Computed values

CdZnGa4O8 (F-43m) was studied in DFT-PBEsol, where its transverse speed of sound in a polycrystal equals 3.195 km/s and its elastic Debye temperature equals 480.5 K. PbCsF3 (I4/mcm, #140) was studied in DFT-PBEsol (remark: doubtful: it includes the strain energy of another functional's geometry), where its formation energy equals -2.5 eV/atom. Within DFT-PBE, HfZrO4 (P4/mmm) is found to have a lattice constant a of 3.603 Å, a lattice constant c of 5.096 Å, a density of 8.378 g/cm³, a mean distance to the nearest neighbour of 2.202 Å, a shortest distance from Zr to its first shell of neighbours of 2.212 Å and a longest distance from Zr to its first shell of neighbours of 2.212 Å. Co6Nb7 mu phase (+4.5% biaxial strain in the (0001) plane) was studied in DFT (LDA), where its density of states within about 0.4 eV of the Fermi level equals 1.157 states/eV per atom. Within DFT-PBE, K4SnS4 (P-43m) (+0.75% biaxial strain in the (001) plane) is found to have an energy relative to the unstrained cell of 0.294 meV/atom and a mean in-plane stress, positive in tension of 0.230 GPa. Within DFT-PBEsol, Nb3HfSi2C6 (P3m1, #156) is found to have a density of states within about 0.4 eV of the Fermi level of 0.289 states/eV per atom. wurtzite MgSe (P63mc) was studied in DFT (r2SCAN), where its volume equals 26 Å³/atom. HgInO (Pmmm, #47) (at 15 GPa) was studied in LAK, where its density of states within about 0.4 eV of the Fermi level equals 0.336 states/eV per atom. SnFeBa2O6 (Cmmm, #65) was studied in DFT-PBEsol, where its computed band gap equals 0.0 eV. merenskyite (PdTe2) (at 8 GPa) was studied in DFT (LDA), where its density of states within about 0.2 eV of the Fermi level equals 0.454 states/eV per atom and its mean Fermi velocity equals 7.180 10⁵ m/s. An isolated sheet of PtZrS2Se2 (+3% uniaxial strain in its plane, at right angles to a shortest lattice vector, other dimensions held) was studied in DFT-PBE, where its mean electron effective mass equals 0.44 m_e. Within DFT-PBEsol, ZnPb2N2 (I4/mmm, #139) (at 5 GPa) is found to have a lattice constant a of 3.756 Å, a density of 10.14 g/cm³, a mean distance to the nearest neighbour of 2.021 Å and a change in volume of -7.311 %. Within DFT-PBEsol, Ca6As2Cl3Br3 (P-4m2) is found to have a computed band gap of 1.6 eV. dyscrasite (Ag3Sb) (Pmm2, #25) (-1% uniaxial strain along [001]) was studied in DFT (r2SCAN), where its lattice constant a equals 3.307 Å, its lattice constant b equals 4.699 Å, its lattice constant c equals 5.069 Å, its density equals 9.391 g/cm³, its mean distance to the nearest neighbour equals 2.920 Å and its shortest distance from Ag to its first shell of neighbours equals 2.900 Å. As measured, Ag3Sb (Pmm2) has a = 3.008, b = 4.828, c = 5.214 Å (diffraction, on the paper's own axes). As measured, unstrained Ag3Sb (dyscrasite, Pmm2) has a density of 9.72 g/cm³ (calculated from X-ray cell). Ni3PtCo3Fe (P4mm, #99) (-1% uniaxial strain along [001]) was studied in BLYP, where its net magnetic moment equals 1.3 μB/atom. Within DFT (r2SCAN), V2TiWO8 (Cmmm, #65) is found to have a net magnetic moment of 0.3 μB/atom. Ti2ZrBa3O9 (P4/mmm, #123) (-1.2% biaxial strain in the (001) plane) was studied in DFT-PBEsol, where its energy relative to the unstrained cell equals 4.712 meV/atom and its mean in-plane stress, positive in tension equals -4.568 GPa. InSbSe2Te (R3m, #160) was studied in GLLB-SC, where its computed smallest direct gap equals 0.500 eV. MgZnGe2O6 (Cm) was studied in DFT-PBEsol, where its volume equals 11 Å³/atom. ZnTe (P6_3mc, #186) (+1.5% uniaxial strain along [11-20], other dimensions held) was studied in DFT-PBEsol, where its mean distance to the nearest neighbour equals 2.629 Å, its shortest distance from Te to its first shell of neighbours equals 2.627 Å and its longest distance from Te to its first shell of neighbours equals 2.639 Å. Within DFT (LDA), WMoSe4 (P-3m1) is found to have a mean electron effective mass of 0.56 m_e. Within MACE-MPA-0 (machine-learned potential), C54 TiSi2 (+3.6% biaxial strain in the (001) plane) is found to have an energy relative to the unstrained cell of 30.30 meV/atom and a mean in-plane stress, positive in tension of 9.444 GPa. Within MACE-MPA-0 (machine-learned potential), Ru2Ge (P6_3/mmc, #194) (at 4.5 GPa) is found to have a volume of 14 Å³/atom. Fe2SrGeO6 (P4/mmm, #123) (at 2 GPa) was studied in revPBE, where its computed band gap equals 0.0 eV.